DFT results

## MgAuZn2 in I4/mmm
WC+SOC results
density of states N(E) averaged over approximately EF ± 0.2 eV: 0.213 states/eV per atom
average electron speed at the Fermi level: 10.26 10⁵ m/s

## orthorhombic La2YTi in Pmmm, on the lattice of La2YSc
HSE06 results
density of states N(E) averaged over approximately EF ± 0.2 eV: 0.784 states/eV per atom

## CsRbHgF6 in P3m1
HSE06 results
remark: doubtful: the average over energy may be far from the value at the Fermi level itself, and can even change the other way
density of states N(E) averaged over approximately EF ± 0.2 eV: 0.947 states/eV per atom

## VTaGe4 in C2/m, at 20 GPa
PBEsol results
density of states N(E) averaged over approximately EF ± 0.2 eV: 0.306 states/eV per atom

## rhombohedral La2Rh3Ge in R-3m
PBEsol results
density of states N(E) averaged over approximately EF ± 0.2 eV: 0.519 states/eV per atom

## tetragonal CoNi3 in I4/mmm
LDA results
density of states N(E) averaged over approximately EF ± 0.2 eV: 1.314 states/eV per atom
average electron speed at the Fermi level: 2.527 10⁵ m/s
degree of spin polarisation around EF: -74.14 %
largest local magnetic moment (spin contribution): 1.616 Bohr magnetons
experiment: CoNi3 (alloy, Fm-3m): ordered moment = 1.9 μB (for Co, neutron diffuse scattering)

## tetragonal LaSi2Al2 in I4/mmm, on the lattice of LaGa2Al2
SCAN results
density of states N(E) averaged over approximately EF ± 0.2 eV: 0.507 states/eV per atom

## ZrTiNb2N2 in Pm, on the lattice of ZrTiMo2N2
HSE06 results
density of states N(E) averaged over approximately EF ± 0.2 eV: 0.240 states/eV per atom

## cubic RuRhZnSn in F-43m
HSEsol results
density of states N(E) averaged over approximately EF ± 0.2 eV: 0.221 states/eV per atom
average electron speed at the Fermi level: 10.07 10⁵ m/s

## orthorhombic Sr2Al3 in Fdd2
r2SCAN results
density of states N(E) averaged over approximately EF ± 0.2 eV: 0.553 states/eV per atom

## tetragonal AlRh2NiC in P4/mmm
vdW-DF-cx results
density of states N(E) averaged over approximately EF ± 0.2 eV: 0.702 states/eV per atom

## RbCd5 in P6/mmm
r²SCAN+SOC results
density of states N(E) averaged over approximately EF ± 0.2 eV: 0.407 states/eV per atom

## tetragonal Y3Au2Zn in P4/mmm
rev-vdW-DF2 results
density of states N(E) averaged over approximately EF ± 0.2 eV: 0.685 states/eV per atom

## LaTaSbO in P4/nmm
r2SCAN results
density of states N(E) averaged over approximately EF ± 0.2 eV: 0.614 states/eV per atom

## orthorhombic Mo2Pt3Ag3 in Amm2
AM05 results
density of states N(E) averaged over approximately EF ± 0.2 eV: 1.103 states/eV per atom

## In2NAs in R3m
r²SCAN+rVV10 results
density of states N(E) averaged over approximately EF ± 0.2 eV: 0.160 states/eV per atom
average electron speed at the Fermi level: 3.710 10⁵ m/s